Calculated properties

- cubic BaO6SrTi2 in Fm-3m, cubic, r2SCAN-optimized structure: mTASK theoretical electronic band gap 2.8 eV [experimental value: BaO6SrTi2 (alloy, Pm-3m): band gap 3.46 eV (film, optical absorption edge)]
- monoclinic KS4SiYb in P2_1, monoclinic: r2SCAN0 (remark: in its own antiferromagnetic order) magnetization M 0.0 μ_B/atom
- chalcopyrite AgAlS2 in I-42d, tetragonal: LAK E_form -1.0 eV atom⁻¹
- hexagonal BIn2O12P3 in P6_3/m, hexagonal: GGA-PBEsol lattice parameter along the a axis 8.225 Å, c lattice constant 7.806 Å [experimental value: a = 8.17, c = 7.737 Å (293 K, diffraction)]